When InGaAlSb<sub>3</sub> (space group Imm2, orthorhombic) is calculated with r2SCAN+rVV10, the V/N is 30.7 A^3/atom. In the lab, TbMnSi (Pnma) shows a volume of 18.98 Å³/atom (diffraction). When TbMnSi (space group Pnma, orthorhombic) is calculated with r2SCAN, the V/N is 19.2 A^3/atom. When Ca<sub>3</sub>Cu<sub>4</sub>Si<sub>4</sub> (space group Immm, orthorhombic) is calculated with r2SCAN, the V/N is 18.1 A^3/atom. We ran r2SCAN on Dy1 P2 Pt8 (space group C2/m, #12) and found that its V/N is 16.2 A^3/atom. We ran r2SCAN on Cu<sub>4</sub>HfTe<sub>4</sub> (space group I-42m, tetragonal) and found that its V/N is 24.7 A^3/atom. We ran r2SCAN on Ti<sub>4</sub>AgCdC<sub>2</sub> (space group P-6m2, hexagonal) and found that its V/N is 14.5 A^3/atom. When SiNCl (space group Pca2<sub>1</sub>, orthorhombic) is calculated with HSE06, the V/N is 19.4 A^3/atom. In the lab, C6H2F4 (P21/c) shows a volume of 11.81 Å³/atom (173 K, diffraction). We ran r2SCAN+D4 on C6H2F4 (space group P21/c) and found that its V/N is 10.9 A^3/atom.